DFT-r2SCAN run on NbCoRu [Imma, No. 74] finished: compression modulus = 234 GPa
r²SCAN+rVV10 run on LiCdAsO4 [Cmcm, No. 63] finished: compression modulus = 106 GPa
r²SCAN+U run on orthorhombic FeGaO3 finished: compression modulus = 193 GPa [lab value: bulk modulus 226 GPa (Pc2_1n)]
DFT-r2SCAN run on ordered TbSe0.5S0.5 [R3m, No. 160] finished: compression modulus = 92 GPa
DFT-r2SCAN run on MoCo2B4 [Immm, No. 71] finished: compression modulus = 322 GPa
DFT-r2SCAN run on BaGe(AsO4)2 [C2/m, No. 12] finished: compression modulus = 69 GPa
DFT-r2SCAN run on Mg2Zn3 [R-3m] finished: compression modulus = 68 GPa
r²SCAN+rVV10 run on CuC2O2N4H [P2_12_12_1, No. 19] finished: compression modulus = 27 GPa
r²SCAN+rVV10 run on ZnCoB4C16N16 [P-3m1, No. 164] finished: compression modulus = 22 GPa
r²SCAN+rVV10 run on tetragonal spinel CuCr2O4 finished: compression modulus = 187 GPa [lab value: bulk modulus 152 GPa (powder, 300 K, diamond-cell X-ray diffraction in helium)]
DFT-r2SCAN run on V2Cr3Si3 [Ibam, No. 72] finished: compression modulus = 121 GPa
r²SCAN+rVV10 run on Sr8Mn15CdSb16 [Cm, No. 8] finished: compression modulus = 46 GPa
DFT-r2SCAN run on breathing pyrochlore CuInCr4S8 finished: compression modulus = 92 GPa
DFT-r2SCAN run on Zr3SnC [Cmcm, No. 63] finished: compression modulus = 133 GPa
r²SCAN+rVV10 run on NiCu2Zn5 [I4/mmm, No. 139] finished: compression modulus = 140 GPa
DFT-PBEsol run on CePt2Be2N [I4/mmm, No. 139] finished: compression modulus = 168 GPa